First-principles data

[RPBE] Be12Ti in I4/mmm: modulus of elasticity in shear (isotropic) = 129 GPa, tensile modulus (isotropic) = 286 GPa, isotropic transverse contraction ratio = 0.107, elastic modulus C11 = 339 GPa, elastic modulus C12 = -1.1 GPa, elastic modulus C13 = 34.1 GPa [experiment: shear modulus 128 GPa (D2b), Young's modulus 294.9 GPa (polycrystal, nanoindentation), Poisson's ratio 0.099 (D2b)]
[PBE0] orthorhombic FeSe2: modulus of elasticity in shear (isotropic) = 99.2 GPa, tensile modulus (isotropic) = 228 GPa, isotropic transverse contraction ratio = 0.149, elastic modulus C11 = 251 GPa, elastic modulus C12 = 31.2 GPa, elastic modulus C13 = 62.0 GPa
[DFT-LDA] cyanospinel K2HgC4N4: modulus of elasticity in shear (isotropic) = 2.65 GPa, tensile modulus (isotropic) = 7.63 GPa, isotropic transverse contraction ratio = 0.441, elastic modulus C11 = 27.2 GPa, elastic modulus C12 = 18.5 GPa, elastic modulus C13 = 18.5 GPa
[r2SCAN0] iodargyrite (AgI): modulus of elasticity in shear (isotropic) = 5.09 GPa, tensile modulus (isotropic) = 14.4 GPa, isotropic transverse contraction ratio = 0.414, elastic modulus C11 = 34.5 GPa, elastic modulus C12 = 25.1 GPa, elastic modulus C13 = 22.9 GPa [experiment: shear modulus 4.39 GPa (wurtzite, 298 K, Hill average of measured single-crystal constants, ultrasonic pulse), Young's modulus 12 GPa (β), Poisson's ratio 0.413 (wurtzite, 298 K, Hill average of measured single-crystal constants, ultrasonic pulse), C11 29.3 GPa (wurtzite, 298 K), C12 21.3 GPa (295 K), C13 19.6 GPa (β, single crystal, 298 K, constant electric field)]